Calculated properties

BiSbCl6, two-dimensional crystal / PBE / electron affinity (EA): 4.25 eV
rhombohedral In3Ga3WO12 in R3 / PBE / conduction-band effective mass: 0.26 m₀
monoclinic Hf2NbVN4 in C2/m / PBEsol / magnetic moment per atom: 0.05 Bohr magnetons per atom
cubic Al3Te4 in Fd-3m / PBEsol / DOS within ~0.4 eV of E_F: 0.267 states/eV per atom
GeSi5C6 in P3m1, on the lattice of SnSi5C6 / HSE06@PBE / calculated energy band gap: 2.58 eV
MnSiO3 in R-3 / LDA+U / conduction-band effective mass: 0.40 m₀
trigonal Ba3Ru2CoO9 in P-3m1 / PBE+U / average volume per atom: 13.7 A^3/atom
VO2 in Pmc21, +4.5% biaxial strain in the (001) plane / PET-OMat-S (machine-learned potential) (remark: not the ground state) / average volume per atom: 11.6 A^3/atom [experimental value: unstrained VO2 (P21/c): volume = 9.79 Å³/atom (diffraction)]
orthorhombic Ba2ZnSb2 in Ibam, +1% biaxial strain parallel to (001) / PET-MAD-S 1.6 (machine-learned potential) / energy difference ΔE with respect to the unstrained lattice: 1.556 meV/atom / mean in-plane stress σ_∥ (positive = tensile): 0.678 GPa
monoclinic PtCo2NiSi4 in Pm / MACE-MPA-0 (machine-learned potential) / G_H: 83.37 GPa / isotropic Young's modulus in the Voigt–Reuss–Hill (VRH) scheme: 217.0 GPa / Poisson's ratio (Voigt–Reuss–Hill average): 0.301 / longitudinal wave speed c_L in a polycrystal: 6.079 km/s / S-wave velocity of the polycrystalline material: 3.243 km/s / Debye temperature from elastic constants: 462.6 K
rock-salt PbTe, [001] axis strained uniaxially by -1.2% / LDA / average volume per atom: 32.2 A^3/atom [experimental value: unstrained PbTe (Fm-3m): volume = 29.18 Å³/atom (diffraction)]
hexagonal WC in P6_3mc / r2SCAN / DOS within ~0.2 eV of E_F: 0.392 states/eV per atom
hexagonal ordered Hg0.5Zn0.5S in P6_3mc, at 1.5 gigapascals / r2SCAN / calculated direct gap E_g,dir: 0.826 eV
TaNb2C3 in P-3m1 / MACE-MPA-0 (machine-learned potential) (remark: without LO-TO splitting) / highest-frequency Γ mode without LO–TO splitting: 626 1/cm
SnSi2 in Cm / PBEsol / ΔE_f: 0.12 eV atom⁻¹
YGa3 in Pm-3m, on the lattice of YAl3 / optB88-vdW / Poisson's ratio (Voigt–Reuss–Hill average): 0.276 / longitudinal wave speed c_L in a polycrystal: 4.292 km/s / S-wave velocity of the polycrystalline material: 2.387 km/s / Debye temperature from elastic constants: 294.4 K
tetragonal KLaTi2O6 in P4/mmm, -1.5% biaxial strain parallel to (100) / PET-OMat-S (machine-learned potential) / average volume per atom: 12.0 A^3/atom
monoclinic TiMoH in Cm / PBEsol / cell parameter a: 4.748 Å / unit-cell parameter b: 3.086 Å / c-axis lattice parameter: 4.559 Å / calculated density: 7.252 g cm⁻³ / avg. NN distance r_NN: 1.855 Å / angle between the a and c axes of the conventional cell: 96.90 degrees
orthorhombic ZrVN2 in Pmm2 / PET-OMat-S (machine-learned potential) / G_H: 161.6 GPa / isotropic Young's modulus in the Voigt–Reuss–Hill (VRH) scheme: 401.8 GPa / Poisson's ratio (Voigt–Reuss–Hill average): 0.243 / longitudinal wave speed c_L in a polycrystal: 8.408 km/s / S-wave velocity of the polycrystalline material: 4.897 km/s / Debye temperature from elastic constants: 738.9 K
monoclinic TiWAl6 in C2/m, in the TiWGa6 lattice / PBE / DOS within ~0.2 eV of E_F: 0.247 states/eV per atom
tetragonal Li2GeWO6 in P4/m / HSE06 / calculated energy band gap: 2.97 eV
monoclinic OsCoSb4 in P2/m, -1% biaxial strain parallel to (001) / SevenNet-l3i5 (machine-learned potential) / average volume per atom: 20.9 A^3/atom
tetragonal BaTiO3 in P4mm / LDA / average volume per atom: 12.3 A^3/atom [experimental value: volume = 12.86 Å³/atom (diffraction)]
hexagonal FeCo3 in P-6m2 / PBE / cell parameter a: 2.503 Å / c-axis lattice parameter: 8.168 Å / calculated density: 8.718 g cm⁻³ / avg. NN distance r_NN: 2.477 Å